Simulation summary

Calculations on ordered Mg0.25Cd0.25Zn0.5O (space group Amm2) (+2% [100] uniaxial strain) with GW (G0W0@PBE) yield a computed direct band gap of 1.704 eV.
Calculations on Si2CO6 (space group C2) (-1.2% uniaxial strain along [010]) with GW (G0W0@PBE) yield a computed direct band gap of 9.639 eV.
Calculations on Ga2CS (space group R3m) (+2% [0001] uniaxial strain) with PBE+D3(BJ)+SOC yield a computed direct band gap of 1.147 eV.
With GW (G0W0@PBE), we obtain for Mg3SSe2 (space group P3m1) a computed direct band gap of 3.952 eV.
Calculations on TlGaS2 (space group P-6m2) with LDA yield a computed direct band gap of 0.338 eV. When TlGaS2 (monoclinic, C2/c) is measured, the smallest direct gap is 2.62 eV (single crystal, low temperature, exciton peak plus estimated exciton binding energy, exciton absorption).
With HSE06@PBE, we obtain for WMoS2Se2 (space group P3m1) a computed direct band gap of 2.117 eV. Experimentally, WMoS2Se2 (alloy, P63/mmc) has an optical gap of 1.74 eV (nanostructure, UV-Vis absorbance).
With LDA, we obtain for ordered In0.5Al0.5P (space group P-4m2) (-1% [110] uniaxial strain) a computed direct band gap of 1.373 eV. In experiments on In0.5Al0.5P (alloy, F-43m), the smallest direct gap is 2.69 eV (film, 5 K).
With HSE03, we obtain for Cd3SeTe2 (space group Imm2) a computed direct band gap of 1.090 eV.